Calculated properties

- In2Cu3ScO6 (C2/m, no. 12), neutral copper vacancy (site 1 of 2), 36-atom cell, from the pure elements: DFT-r2SCAN (remark: doubtful: it includes the strain energy of another functional's geometry) formation energy 1.36 eV
- (100) NbHf5N6 surface (C2/m, no. 12), 4.7 Å film: DFT-PBEsol density of states within about 0.2 eV of the Fermi level 0.566 states/eV per atom
- ordered AlAs0.75Sb0.25 (P3m1, no. 156), neutral arsenic vacancy (site 3 of 3), 32-atom cell, from the pure elements: MACE-MPA-0+D3(BJ) (machine-learned potential) formation energy 3.22 eV
- BiInI2Br4 (P1), sheet, 1 layer: rVV10 electron affinity 4.70 eV
- Si4Ge3C (P-43m, no. 215), neutral carbon-on-germanium antisite defect, 32-atom cell: DFT-PBE density of states within about 0.4 eV of the Fermi level 0.111 states/eV per atom
- HfMoN2 (P-6m2), (11-20) surface, 8.9 Å film: vdW-DF-C09 work function 3.75 eV
- ordered Si1.5Ge1.5N4 (Pm, no. 6), neutral nitrogen vacancy (site 2 of 8), 28-atom cell, from the pure elements: PBEsol+D3(BJ) (remark: doubtful: it includes the strain energy of another functional's geometry) formation energy 4.67 eV
- Ge2SbBiS5 (P3m1, no. 156): rev-vdW-DF2 calculated smallest direct gap 0.515 eV
- β-Ge3N4 (P63/m): PET-OMAD-S+D3(BJ) (machine-learned potential) volume 12.2 Å³/atom
- (100) MoTa surface (Cmmm, no. 65), 9.6 Å film: DFT-PBEsol surface energy 3.56 J/m2
- Mo2WTaP4 (Amm2, no. 38), sulfur-for-phosphorus substitution (next to 3 Mo, 1 Ta and 2 W), 25% S: DFT-r2SCAN lattice constant a 3.251 Å, lattice constant b 6.428 Å, lattice constant c 11.31 Å, mean distance from the doped site to its 6 nearest neighbours 2.474 Å, change in volume per atom -0.072 %
- CrW2NbP2 (P4mm, no. 99), neutral tungsten-on-niobium antisite defect, 24-atom cell: DFT-PBE mean outward shift of the defect site's first shell of neighbours -0.011 Å, largest shift of a host atom 0.032 Å
- PbZnO2 (P21/m): HSE06+D3(BJ) calculated smallest direct gap 2.971 eV
- AgMgSb (I-4m2, no. 119), sulfur-for-antimony substitution, under +1.2% of biaxial strain in the (001) plane, 1 in 8: DFT-PBEsol lattice constant a 4.631 Å, lattice constant c 6.301 Å, mean distance from the doped site to its 4 nearest neighbours 2.763 Å, change in volume per atom -1.067 %
- cubic SrTiO3 (Pm-3m): GW (G0W0 from PBE) calculated band gap 3.27 eV; vs experimental value: band gap 3.26 eV (an indirect gap, at a low temperature, by optical absorption, on a single crystal)
- W3NbTa2C5 (P1, no. 1): DFT-PBEsol volume 11.4 Å³/atom